Calculated properties

Within N12, NiAs-type titanium monotelluride (at p = 1.5 GPa) is found to have a volume of 19.4 Å³ per atom. When TiTe (P63/mmc) at ambient pressure is measured, the volume is 20.34 Å³/atom (diffraction).
Mo₅Ni₆Al intermetallic in Immm, orthorhombic was studied in MACE-MPA-0 (machine-learned potential), where its shear modulus (Hill average) equals 68.47 GPa, its Young's modulus (Hill average) equals 185.0 GPa, its Poisson's ratio (Hill average) equals 0.351, its longitudinal speed of sound in a polycrystal equals 5.717 km/s, its transverse speed of sound in a polycrystal equals 2.740 km/s and its elastic Debye temperature equals 389.8 K.